Calculated properties

PBEsol gives Ir2InCd (space group #123) an elastic Debye temperature of 284.8 K.
MACE-MPA-0 (machine-learned potential) predicts that NbW3 (space group Pm-3n) has a volume of 16.9 Å³ per atom.
PBEsol predicts that Ba4AsTe2I (space group I4/mmm) has a mean electron effective mass of 0.32 electron masses.
HSE06 gives MgCu2SnSe3Te (space group #8) a volume of 25.7 Å³ per atom.
PBEsol+DMFT predicts that W2V2SSe7 (space group #156) has a computed band gap of 0.00 eV.
PBEsol gives ordered Ta0.5Nb0.5Co3 (space group #225) (+3% equibiaxial strain in (110)) a density of states within about 0.2 eV of the Fermi level of 1.091 states/eV per atom, an energy relative to the unstrained cell of 33.38 meV/atom and a mean in-plane stress, positive in tension of 14.61 GPa.
r²SCAN gives GeSiC (space group #156) (at 3 GPa) a volume of 13.7 Å³ per atom.
In experiments on NaH (Fm-3m), the volume is 14.53 Å³/atom (diffraction). r²SCAN predicts that NaH (space group P63/mmc) has a volume of 14.0 Å³ per atom.
HSE06 predicts that CdHgZn2Se4 (space group #111) has a computed band gap of 1.28 eV.
HISS gives CaZnGe (space group #63) a density of states within about 0.4 eV of the Fermi level of 0.134 states/eV per atom.
PET-OMat-S (machine-learned potential) gives Pd3Zn2Al (space group #65) a volume of 14.5 Å³ per atom.
r²SCAN gives ordered Ga0.75Al0.25As (space group #38) (remark: without LO-TO splitting) a highest zone-center phonon frequency of 368 cm⁻¹.
HSE12 predicts that A15 Mo3Sn (space group #223) has a density of states within about 0.2 eV of the Fermi level of 0.439 states/eV per atom.
r²SCAN gives In3Al3Sb2As4 (space group P3m1) a mean electron effective mass of 0.06 electron masses.
HSE06 gives chromium disilicide (space group #70) (+2% equibiaxial strain in (001)) a lowest optical phonon at the zone centre (negative if imaginary) of 185.9 cm⁻¹.
HSE06 gives KLi2As (space group #166) (lattice fixed to that of KLi2P) a computed band gap of 1.03 eV.